Calculated properties

GGA-PBEsol predicts that Mg2Pd3Pt (Cmmm) has a bulk modulus B of 143 GPa.
PET-OMat-S (machine-learned potential) gives Fe5Sn (P-3m1) (-3% biaxial strain in the (0001) plane) a cell volume per atom of 12.5 A^3/atom.
DFT-LDA predicts that indium monobismuthide (P-6m2) (remark: doubtful: the k-mesh, or the interpolation on it, may be too coarse) has a density of states within about 0.2 eV of the Fermi energy of 0.546 states/eV per atom.
r2SCAN meta-GGA predicts that Ba2HgMoO6 (I4/m) has an E_f of -2.33 eV per atom.
GGA-PBEsol gives Ag2CdGeS3Se (Cm) a bulk modulus B of 61 GPa.
r2SCAN meta-GGA gives WOs2Ni (P4/mmm) a cell volume per atom of 13.6 A^3/atom.
SevenNet-l3i5 (machine-learned potential) predicts that TiTa2SiC4 (R3m) has a VRH shear modulus G of 113.1 GPa, a VRH-averaged elastic modulus E of 295.7 GPa, an elastic stiffness c11 of 394.5 GPa, an elastic stiffness c12 of 172.8 GPa, an elastic stiffness c13 of 175.9 GPa and an elastic stiffness c33 of 477.3 GPa.
r2SCAN+D3(BJ) gives O15V8 (P-1) (+0.75% uniaxial strain along [010]) a magnetic moment per atom of 0.43 μB per atom.
r2SCAN meta-GGA gives alpha-rhombohedral elemental boron a directionally averaged hole effective mass (harmonic mean) of 0.274 m_0. When B (β-rhombohedral, R-3m) is measured, the hole mass is 1.8 m_e.
GGA-PBEsol predicts that RuAl2 (I4/mmm) (-0.75% biaxial strain in the (100) plane) has an E(ε) − E(0) of 1.717 meV atom⁻¹ and an average of the two in-plane principal stresses (tension taken as positive) of -2.572 GPa.
HSEsol+SOC predicts that ScTa5 (Cmmm) (at 1 GPa) (remark: doubtful: it includes the strain energy of another functional's geometry) has an enthalpy relative to the Cm phase of -64.05 meV atom⁻¹.
HSE06+D3(BJ) gives ordered PtS1.5Te0.5 (P3m1) (remark: doubtful: it relaxed to a cell whose proportions differ from the given one's by over 8%) a calculated band gap E_g of 0.00 eV.
GGA-PBEsol predicts that Ba2Cd2AsSbF2 (P4mm) (on the lattice of Ba2Zn2AsSbF2) has an elastic stiffness c33 of 74.30 GPa, an elastic stiffness c44 of 39.49 GPa, a Poisson's ratio (Voigt–Reuss–Hill average) of 0.290, a longitudinal sound velocity v_l (polycrystalline) of 4.032 km s⁻¹, a transverse wave speed c_T in a polycrystalline solid of 2.193 km s⁻¹ and a θ_D from the mean sound velocity of 260.0 K.
PBEsol+DMFT predicts that Hf3Ti3GeSi2 (P-62m) has a calculated band gap E_g of 0.00 eV.
N12 gives Sc4ZrFe5 (P4/mmm) (at 6 GPa) a magnetic moment per atom of 0.21 μB per atom.
GGA-PBEsol gives Rh4SnZn3 (I4/mmm) (remark: without LO-TO splitting) a highest optical phonon frequency at Γ of 234 cm-1.
r2SCAN meta-GGA gives magnesium germanium nitride (R-3m) a calculated band gap E_g of 0.71 eV. In experiments on MgGeN2 (Pna21), the band gap is 4.28 eV (film, optical transmittance).
r2SCAN meta-GGA gives Ca2Au4AgSn3 (P-4m2) an E_f of -0.48 eV per atom.
r2SCAN+D3(BJ) gives C3NTi3V (R3m) an E_f of -1.22 eV per atom.
GGA-PBEsol predicts that CeCu2Sn2 (I4/mmm) has a magnetic moment per atom of 0.14 μB per atom.
HSE06 hybrid DFT predicts that Si (C2/m) (+1.2% biaxial strain in the (010) plane) has a calculated band gap E_g of 1.00 eV. Experimentally, unstrained Si (cubic, Fd-3m) has a band gap of 1.12 eV (298 K).
PBEsol+DMFT gives nickel titanium oxide (Pnma) a largest persistent d-electron local moment in the paramagnet of 1.886 μB and a max. d-shell μ_inst of 1.919 μB.
GGA-PBEsol predicts that HfRuNiSi2 (Cccm) has an E_f of -0.79 eV per atom.
HSE06 hybrid DFT predicts that C2MnSc2 (C2/m) has a calculated band gap E_g of 0.00 eV.
DFT-LDA gives N (C2221) (at 1 GPa) a cell volume per atom of 15.4 A^3/atom.
rMS-RPBEl predicts that Au2TiF6 (P-31m) has a cell volume per atom of 14.9 A^3/atom.
HSE06 hybrid DFT predicts that Ba5Cd5Zn (Amm2) (-1% biaxial strain in the (001) plane) has a density of states within about 0.4 eV of the Fermi energy of 0.790 states/eV per atom, an E(ε) − E(0) of 0.783 meV atom⁻¹ and an average of the two in-plane principal stresses (tension taken as positive) of -0.352 GPa.
r2SCAN meta-GGA predicts that Sn6SSe2Te3 (C2/m) (on the lattice of Ge6SSe2Te3) has a calculated band gap E_g of 0.00 eV.
r2SCAN meta-GGA gives Al2CoIr2 (I4/mmm) an E_f of -0.46 eV per atom.
LAK gives ScSbSe3 (P21/m) (remark: doubtful: it includes the strain energy of another functional's geometry) an E_f of -1.01 eV per atom.
SevenNet-l3i5 (machine-learned potential) predicts that Sr2RhZn (Amm2) has a VRH shear modulus G of 14.03 GPa, a VRH-averaged elastic modulus E of 37.51 GPa, a relative energy E_rel (reference: R3m structure) of 138.4 meV atom⁻¹, a Poisson's ratio (Voigt–Reuss–Hill average) of 0.336, a longitudinal sound velocity v_l (polycrystalline) of 3.339 km s⁻¹ and a transverse wave speed c_T in a polycrystalline solid of 1.659 km s⁻¹.
DD-RSH-CAM predicts that CsLa2O4Rb (P-6m2) (-1% uniaxial strain along [1-100]) has an absorption edge at α = 10 μm⁻¹ of 6.643 eV, a R(589 nm) of 8.668 %, a refractive index at a wavelength of 589 nm of 1.835, an imaginary part of the refractive index at 589 nm of 0.000, a refractive index at a wavelength of 193 nm of 2.262 and an imaginary part of the refractive index at 193 nm of 0.095.